Calculated properties

Task: estimate the HSE result for Cs18Cu5O6Te6 (No. 1).
Answer: bandgap calculated with the HSE06 hybrid functional 2.48 eV

Task: estimate the HSE result for K2CoPdF6 (No. 123).
Answer: bandgap calculated with the HSE06 hybrid functional 3.54 eV

Task: estimate the HSE result for NiGa2S4 (No. 164).
Answer: bandgap calculated with the HSE06 hybrid functional 2.08 eV
When it is measured, the optical gap is 1.5 eV (trigonal layered, single crystal, reflectance with Kramers-Kronig analysis).

Q: What does HSE give for Eu2AlTaO6 (No. 225)?
A: The bandgap calculated with the HSE06 hybrid functional is 2.04 eV.